hexagonal MoP, +0.8% uniaxial strain along [1-100] / r2SCAN meta-GGA / unit-cell parameter a: 3.254 Å / unit-cell edge length c: 3.174 Å / ρ: 7.278 g cm⁻³ / mean nearest-neighbor separation: 2.454 Å / shortest center-to-vertex distance in the P coordination polyhedron: 2.454 Å / longest P–neighbour distance in the first coordination sphere: 2.459 Å; vs observed: unstrained MoP (P-6m2): density 7.34 g/cm³; unstrained MoP (WC type, P-6m2): a = 3.23, c = 3.2 Å
PbBi2CdO6 (R3, no. 146) / HSE06 hybrid DFT / frequency of the lowest Γ-point optical mode (negative values denote imaginary frequencies): 74.57 1/cm
AlPtIrMn (F-43m, no. 216) / WC / V/N: 14 A^3/atom
MgZn3O4 (Cmmm) / RS-DDH / calculated minimum vertical band gap: 3.486 eV; vs observed: Mg0.25Zn0.75O (alloy, wurtzite, P63mc): band gap 3.8 eV (film, 300 K, optical absorption)